We ran GGA-PBEsol on Li$_{3}$Cu$_{2}$Cl$_{5}$ in C2/m and found that its mean atomic volume is 19.1 Å^3/atom.

When YInN$_{2}$ in P4/mmm is calculated with SevenNet-0 (machine-learned potential), the mean atomic volume is 14.0 Å^3/atom.

We ran PET-OMat-S (machine-learned potential) on FeW$_{7}$Ni$_{2}$ in Amm2 and found that its mean atomic volume is 14.6 Å^3/atom.

When fcc Zr is calculated with GGA-PBEsol, the mean atomic volume is 22.3 Å^3/atom. Experiment gives Zr (Im-3m) a volume of 23.72 Å³/atom (diffraction).

When La2PN in P4/mmm is calculated with GGA-PBE, the mean atomic volume is 23.5 Å^3/atom.

We ran PET-MAD-S 1.6+D3(BJ) (machine-learned potential) on Zn$_{4}$TeS$_{3}$ in P-43m and found that its mean atomic volume is 21.3 Å^3/atom.

We ran GGA-PBEsol on AlTaO$_{4}$ in Cmc2$_{1}$ and found that its mean atomic volume is 11.9 Å^3/atom. Experimentally, AlTaO4 (C2/m) has a volume of 11.73 Å³/atom (diffraction).

We ran PET-OMat-S+D3(BJ) (machine-learned potential) on Al$_{2}$NP in R3m and found that its mean atomic volume is 14.8 Å^3/atom.

We ran DFT-LDA on AuIn in Pm and found that its mean atomic volume is 20.5 Å^3/atom.

When YTaO$_{4}$ in Cmmm is calculated with MACE-MPA-0 (machine-learned potential), the mean atomic volume is 13.6 Å^3/atom. Measurements on YTaO4 (P2/c) find a volume of 12.22 Å³/atom (diffraction).

We ran PBEsol+D3 on Ga$_{6}$AsP$_{3}$Sb$_{2}$ in P1 and found that its mean atomic volume is 23.1 Å^3/atom.

We ran r²SCAN on NaBiS$_{2}$ in R-3m and found that its mean atomic volume is 23.9 Å^3/atom.

We ran PBE+D3(BJ) on Sb2Te3 in R-3m and found that its mean atomic volume is 31.4 Å^3/atom. Experiment gives it a volume of 31.97 Å³/atom (302 K, diffraction).

When GaAlP$_{2}$ in P-4m2 is calculated with GGA-PBE, the mean atomic volume is 20.9 Å^3/atom.

We ran GGA-PBEsol on GaNO$_{4}$ in I-4 and found that its mean atomic volume is 11.1 Å^3/atom.

We ran rigid-ion Morse (force field) on Ti$_{2}$GeO$_{6}$ in C2 (remark: doubtful) and found that its mean atomic volume is 18.5 Å^3/atom.